DFT results

PET-OMAD-S (machine-learned potential) predicts that a sheet of MoS₂Te₂W (isotropic in-plane strain of +2%) has an E_strain of 9.041 meV/atom and an avg. in-plane σ2D (tension > 0) of 2.208 N/m.

DFT-LDA predicts that a sheet of Ge2Bi2S5 has an E_vac − E_CBM of 5.20 eV.

DFT (PBEsol) predicts that Ga₂La (No. 191) has a lowest zone-center optical phonon frequency (negative if imaginary) of 61.64 1/cm.

DFT (PBEsol) gives thortveitite-type indium germanate (No. 12) (at 6 GPa) a mean atomic volume of 12.5 A^3/atom. Measurements on In2Ge2O7 (C2/m) at ambient pressure find a volume of 12.73 Å³/atom (300 K, diffraction).

r2SCAN meta-GGA predicts that alpha-Ti (P63/mmc) has a density of states within about 0.2 eV of the Fermi energy of 0.898 states/eV per atom and an average electron speed at the Fermi level of 3.168 10⁵ m/s.

DFT (PBE) predicts that CuNi₂Sn (No. 156) ((0001) biaxial strain, ε = -4.5%) has a perpendicular strain ε⊥ along the (0001) normal of 4.793 %.

DFT (PBE) gives sodium tetrafluoroaurate (No. 140) (remark: doubtful) a hole effective mass mh* harmonically averaged over directions of 2.412 m₀.

DFT (PBE) gives TiRh2CuAl8 (Cmmm) a mean atomic volume of 17.7 A^3/atom.

PW91 gives Li2CuAs (Fm-3m) (on the lattice of Li2NaAs) (remark: without LO-TO splitting) a highest-frequency Γ mode without LO–TO splitting of 275 1/cm.

HSE06 hybrid DFT predicts that InN₄ScY₂ (No. 119) ((001) biaxial strain, ε = +1.5%) has a calculated min. direct gap of 1.873 eV.

DFT (PBEsol) gives a sheet of ordered ReS₀.₅Se₁.₅ (using the W₂SSe₃ cell parameters) (remark: doubtful) a work function φ of 4.57 eV.

DFT (PBE) gives MnW2Si (Fm-3m) (remark: not the ground state) a magnetic moment per atom of 0.38 μB per atom.